{"compound": "RuNi4Al5", "space_group": "P4/mmm", "method": "DFT-PBEsol", "elastic stiffness c33 [GPa]": 260.0, "elastic stiffness c44 [GPa]": 122.8, "ν (Hill average)": 0.280, "longitudinal wave velocity of the polycrystalline aggregate [km/s]": 6.839, "transverse sound velocity v_t of the polycrystalline aggregate [km/s]": 3.779, "elastic Debye temperature θ_D [K]": 546.5}
{"compound": "Zn6S5Se", "space_group": "C2/m", "method": "DFT (r2SCAN)", "computed band gap [eV]": 0.00}
{"compound": "MgSn2S3", "space_group": "I4/mmm", "method": "MN15-L", "hole effective mass (harmonic mean over directions) [m_0]": 0.184}
{"compound": "KBaSb", "space_group": "F-43m", "method": "hybrid DFT (HSE06)", "electron effective mass [m_0]": 0.23}
{"compound": "Hf2OS", "space_group": "P63/mmc", "method": "hybrid DFT (HSE06)", "remark": "doubtful: it includes the strain energy of another functional's geometry", "E_form [eV per atom]": -1.71}
{"compound": "ZrIrIn5", "space_group": "P4/mmm", "method": "mBEEF", "remark": "doubtful: it includes the strain energy of another functional's geometry", "E_form [eV per atom]": -0.31}
{"compound": "YNbSe4", "space_group": "C2/c", "method": "DFT-PBEsol", "V/N [Å³/atom]": 23.9}
{"compound": "chalcopyrite zinc silicon nitride", "system": "ε_biax = +3% in the (110) plane, all other strains zero", "method": "DFT-PBEsol", "E_strained − E_unstrained [meV atom⁻¹]": 27.57, "average in-plane stress (tensile positive) [GPa]": 13.52}
{"compound": "SnTi2S6", "space_group": "C2/m", "method": "rVV10", "Voigt–Reuss–Hill shear modulus [GPa]": 16.94, "Hill-averaged Young's modulus [GPa]": 44.17, "ν (Hill average)": 0.304}
{"compound": "NbRuAs", "space_group": "F-43m", "method": "MS-B86bl", "E_form [eV per atom]": -0.53}
{"compound": "BaSiP2O8", "space_group": "C2/m", "system": "at 1.5 GPa", "method": "DFT-PBEsol", "remark": "without LO-TO splitting", "highest optical phonon frequency at Γ [1/cm]": 1192}
{"compound": "Ba3CaS4", "space_group": "Cmmm", "method": "DFT-PBEsol", "E_form [eV per atom]": -2.11}
{"compound": "PbVO2H", "space_group": "P4/mmm", "method": "hybrid DFT (HSE06)", "remark": "not the ground state", "elastic stiffness c44 [GPa]": 65.02, "largest atomic spin magnetic moment [μB]": 1.532, "ν (Hill average)": 0.264, "longitudinal wave velocity of the polycrystalline aggregate [km/s]": 5.518, "transverse sound velocity v_t of the polycrystalline aggregate [km/s]": 3.124, "elastic Debye temperature θ_D [K]": 455.2}
{"compound": "MgZn2O3", "space_group": "P3m1", "system": "pressure: 15 GPa", "expt.": "MgZn2O3 (alloy, P63mc): band gap 3.99 eV (film, optical transmission)", "method": "PBE0", "computed band gap [eV]": 3.91}
{"compound": "SrAgGe3", "space_group": "I4mm", "method": "SevenNet-0 (machine-learned potential)", "E_form [eV per atom]": -0.30}
{"compound": "HgCd2Zn3Te6", "space_group": "P3m1", "method": "DFT-PBEsol", "E_form [eV per atom]": -0.33}